DFT results

RuB (P-6m2), +1.6% uniaxial strain along [11-20], other dimensions held | r²SCAN | calculated band gap 0.00 eV
Hg4AgBa2Sb3 (P-4m2, No. 115) | HSE06 | calculated band gap 0.00 eV
velikite (SnHgCu2S4), -3% biaxial strain in the (001) plane, other dimensions held | r²SCAN | calculated band gap 0.17 eV [observed: unstrained SnHgCu2S4 (I-42m): optical gap = 0.9 eV (at an unstated temperature)]
CuYP2Se6 (P-31c, No. 163) | B3LYP | calculated band gap 2.28 eV
In2Ga2PSb3 (R3m) | PBEsol | calculated band gap 0.00 eV
Sn2Pb3S2Te3 (R3m, No. 160) | r2SCAN+rVV10 | calculated band gap 0.45 eV
stishovite (SiO2) (P42/mnm) | HSE06@PBE | calculated band gap 7.69 eV [observed: optical gap = 8.75 eV (single crystal, 290 K, optical absorption threshold)]
Mo2WCrC2N2 (P-3m1, No. 164) | HSE06 | calculated band gap 0.00 eV
Ti2PbBaO6 (Cm, No. 8) | HSEsol | calculated band gap 3.52 eV
CuPdRhZr (Pmmm, No. 47) | TPSS | calculated band gap 0.00 eV
Cd3PtGa3Ge2 (P-62m), at 9 GPa | LAK | calculated band gap 0.00 eV
Al10MgO16 (R3m, No. 160), -1.6% uniaxial strain along [1-100] | evGW0@r2SCAN | calculated band gap 7.97 eV